{"formula": "PdNi2Si2", "sg": "P4/mbm, no. 127", "xc": "DFT-PBEsol", "ρ(300 K) [μΩ cm]": 19.6}
{"formula": "Ta2Nb3C2N3", "sg": "P-6m2", "case": "on the lattice of Ta2Mo3C2N3", "xc": "DFT-r2SCAN", "ρ(300 K) [μΩ cm]": 28.6}
{"formula": "Ru2CaSiP", "sg": "I4mm, no. 107", "xc": "DFT-PBEsol", "ρ(300 K) [μΩ cm]": 24.8}
{"formula": "ScHfC2", "sg": "P63/mmc", "xc": "DFT-r2SCAN", "ρ(300 K) [μΩ cm]": 25.5}
{"formula": "ordered TaAs0.5P0.5", "sg": "Pmc2_1, no. 26", "case": "on the lattice of Mo2AsP", "xc": "DFT-r2SCAN", "ρ(300 K) [μΩ cm]": 38.7}
{"formula": "Ti6ZnSn", "sg": "Pm-3", "xc": "DFT-PBEsol", "ρ(300 K) [μΩ cm]": 74.3}
{"formula": "NbO", "sg": "Pm-3m", "case": "-1% uniaxial strain along [111]", "xc": "DFT-PBEsol", "ρ(300 K) [μΩ cm]": 14.5, "expt.": "unstrained NbO (Pm-3m): resistivity 21 μΩ cm (295 K)"}
{"formula": "AgPtCu4", "sg": "F-43m", "xc": "DFT-r2SCAN", "ρ(300 K) [μΩ cm]": 9.9}
{"formula": "Ga2Mg", "sg": "R32, no. 155", "xc": "DFT-PBEsol", "ρ(300 K) [μΩ cm]": 12.9}
{"formula": "AlPtLi2", "sg": "F-43m, no. 216", "xc": "DFT-r2SCAN", "remark": "doubtful: two programs disagree under PBEsol", "ρ(300 K) [μΩ cm]": 7.2}
{"formula": "RuPt5Ge2Si", "sg": "Amm2, no. 38", "xc": "DFT-PBEsol", "ρ(300 K) [μΩ cm]": 45.8}
{"formula": "HfSc2O", "sg": "P6_3/mmc, no. 194", "xc": "DFT-r2SCAN", "ρ(300 K) [μΩ cm]": 83.2}
{"formula": "InZr4N2S", "sg": "P-6m2, no. 187", "xc": "DFT-PBEsol", "ρ(300 K) [μΩ cm]": 28.6}
{"formula": "AlHf2Zr3C2", "sg": "P3m1, no. 156", "xc": "DFT-r2SCAN", "ρ(300 K) [μΩ cm]": 50.0}
{"formula": "Mo6CuAl", "sg": "Pm-3", "xc": "DFT-r2SCAN", "ρ(300 K) [μΩ cm]": 65.4}
{"formula": "CaAg4Zn2", "sg": "I4/mmm", "xc": "DFT-PBEsol", "ρ(300 K) [μΩ cm]": 11.0}
{"formula": "Ru3Ta", "sg": "Pm-3m, no. 221", "xc": "DFT-r2SCAN", "ρ(300 K) [μΩ cm]": 12.7}
{"formula": "PtCuMo", "sg": "I4mm, no. 107", "xc": "DFT-PBEsol", "ρ(300 K) [μΩ cm]": 13.9}
{"formula": "Al3Ru", "sg": "Pm-3n, no. 223", "xc": "DFT-PBEsol", "ρ(300 K) [μΩ cm]": 14.8}
{"formula": "GaIr2Ti", "sg": "I4/mmm, no. 139", "xc": "DFT-r2SCAN", "ρ(300 K) [μΩ cm]": 16.2}
{"formula": "NbW3", "sg": "P4/mmm", "xc": "DFT-PBEsol", "ρ(300 K) [μΩ cm]": 3.8}
{"formula": "Zr2ScMgC", "sg": "P4/mmm, no. 123", "xc": "DFT-PBEsol", "ρ(300 K) [μΩ cm]": 39.5}
{"formula": "MoTaW4", "sg": "Cmmm", "xc": "DFT-PBEsol", "ρ(300 K) [μΩ cm]": 4.8}
{"formula": "Nb2CSi", "sg": "Imm2", "xc": "DFT-PBEsol", "remark": "doubtful: the cells may differ in a second way, such as a distortion that only some of them made, so their differences needn't come from the stated change", "ρ(300 K) [μΩ cm]": 85.8}